Compound & Space group & System & experiment & Theory & Remark & Average volume per atom [Å³/atom] \\
\hline
TaP & I41md & -1.2% uniaxial strain along [001] & - & r2SCAN & - & 16 \\
tetragonal HfRb$_{2}$FBr$_{5}$ & No. 107 & - & - & PBEsol & - & 32 \\
L12 TiIr3 & Pm-3m & - & volume = 14.21 Å³/atom (diffraction) & HSE06 & - & 14 \\
tetragonal ZnZr$_{4}$Mg & No. 123 & - & - & r2SCAN+SOC & - & 22 \\
hexagonal Al$_{3}$PtNb$_{2}$ & No. 194 & - & - & r2SCAN+rVV10 & - & 16 \\
MgAgO2 & Cmmm & - & - & PBEsol & - & 11 \\
K4SeTe & R-3m & - & - & MACE-MPA-0 (machine-learned potential) & - & 42 \\
orthorhombic TlKSeS & No. 46 & - & - & r2SCAN & - & 28 \\
TiW & P21/m & - & - & LAK & - & 17 \\
rhombohedral W$_{6}$Ta & No. 166 & - & - & EAM (force field) & - & 16 \\
hexagonal GaNiO$_{3}$ & No. 194 & - & - & SevenNet-0 (machine-learned potential) & - & 10 \\
CdHgZn2Se4 & P-42m & - & - & vdW-DF3-opt1 & - & 26 \\
tetragonal SrCs$_{2}$Cl$_{4}$ & No. 139 & - & - & PBEsol & - & 38 \\
rhombohedral ScSbNi$_{2}$O$_{6}$ & No. 146 & - & - & HISS & not the ground state & 11 \\
trigonal Ba$_{2}$NH (barium hydride nitride) & No. 164 & - & Ba2NH (R-3m): volume = 23.97 Å³/atom (293 K, diffraction) & PET-MAD-S 1.6 (machine-learned potential) & - & 23 \\
tetragonal CuNiHfSi$_{2}$ & No. 119 & - & - & r2SCAN & - & 14 \\
K2Cd2OSe2 & C2/m & +3% biaxial strain in the (010) plane & - & HSE06 & - & 27 \\
tetragonal MgBeGe$_{2}$As$_{4}$ & No. 121 & - & - & r2SCAN & - & 22 \\
tetragonal CoScC$_{2}$ & No. 129 & - & - & r2SCAN+rVV10 & - & 10 \\
orthorhombic Pd$_{2}$V & No. 71 & uniaxial [001] strain of -0.8% & unstrained Pd2V (Immm): volume = 14.18 Å³/atom (diffraction) & HSE12s & - & 14 \\
tetragonal SnHfO$_{4}$ & No. 119 & - & - & SevenNet-0+D3(BJ) (machine-learned potential) & - & 14 \\
tetragonal Ca$_{2}$LiNSe & No. 123 & - & - & r2SCAN & - & 19 \\
monoclinic As$_{2}$Se$_{3}$ (arsenic(III) selenide) & No. 12 & uniaxial [010] strain of -1% & unstrained As2Se3 (C2/m): volume = 23.13 Å³/atom (diffraction) & PBEsol+D3(BJ) & - & 22 \\
tetragonal Ga$_{2}$PtV & No. 123 & - & - & r2SCAN-L & - & 15 \\
antiperovskite SnBa$_{3}$O & - & - & volume = 32.34 Å³/atom (diffraction) & optB88-vdW & - & 33 \\
Sn2Pb2SSe3 & R3m & - & - & MACE-MPA-0 (machine-learned potential) & - & 28 \\
Nb4AsP3 & Pmm2 & - & - & MS-PBEl & - & 16 \\
V6PtZn & Pm-3 & - & - & PBEsol & - & 13 \\
tetragonal LiMoTa$_{2}$ & No. 123 & - & - & r2SCAN+SOC & - & 16 \\
rocksalt titanium(III) nitride & - & ε$_{biax}$ = -1% in the (111) plane & unstrained TiN (Fm-3m): volume = 9.49 Å³/atom (diffraction) & r2SCAN & - & 9 \\
sinoite (disilicon dinitride oxide) & - & ε$_{biax}$ = +1.6% in the (100) plane & unstrained Si2N2O (Cmc21): volume = 11.76 Å³/atom (diffraction) & OFR2 & - & 12 \\
monoclinic Sn$_{2}$CdPbSe$_{4}$ & No. 10 & ε$_{biax}$ = +1.6% in the (001) plane & - & WC & - & 26 \\